Computed values

SnSSe in P63mc; r²SCAN+D3(BJ); mean atomic volume 24.6 Å3/atom
MgTaPt2 in P4/mmm; MS-B86bl; mean atomic volume 15.8 Å3/atom
Ti4ZnInO2 in P-6m2; DFT (r2SCAN); mean atomic volume 13.6 Å3/atom
ScAlO3 in R3c; DFT (PBEsol); mean atomic volume 9.8 Å3/atom; vs expt.: ScAlO3 (Pnma): volume 9.30 Å³/atom (283 K, diffraction)
RhAg4 in I4/m, +1.2% uniaxial strain along [001]; hybrid DFT (HSE06); mean atomic volume 16.7 Å3/atom
Al4P3As in R3m, -1.5% biaxial strain in the (0001) plane; DFT (PBEsol); mean atomic volume 20.6 Å3/atom
InGa4N5 in R3m; DFT (r2SCAN); mean atomic volume 12.2 Å3/atom
Ba3Mg2Cu2Bi4 in P-3m1; WC; mean atomic volume 31.1 Å3/atom
HfWSi in Pnma; DFT (PBEsol); mean atomic volume 16.2 Å3/atom
Ag2ZnSiSe3S in P1; DFT-LDA; mean atomic volume 21.8 Å3/atom
Ti7VC4 in R3m; TM; mean atomic volume 12.9 Å3/atom
MgHg4STe4 in I-4m2, at 3 GPa; PET-OMat-S (machine-learned potential); mean atomic volume 32.0 Å3/atom
Ni5PtB6 in Cm; r²SCAN+rVV10; mean atomic volume 9.1 Å3/atom
Fe2AlGe in P4/mmm; DFT (r2SCAN); mean atomic volume 11.4 Å3/atom
Ti4C2SnP in P-6m2; PET-OMAD-S (machine-learned potential); mean atomic volume 13.4 Å3/atom
La2InSi in P4/mmm; WC; mean atomic volume 27.0 Å3/atom